## InNb$_{2}$CTe$_{2}$ (space group P$\bar{3}$m1)
r2SCAN results
mass density: 7.35 g/cm3
signed distance to the hull of all other phases (positive above): 123 meV atom⁻¹
E$_{coh}$ per atom: 5.03 eV atom⁻¹
total density of states (TDOS) at E$_{F}$: 0.33 per eV per atom

## K3FeO4 (space group I-42m)
PBE results
average volume per atom: 19.4 Å^3/atom
observed: K3FeO4 (Pnma): volume 17.15 Å³/atom (diffraction)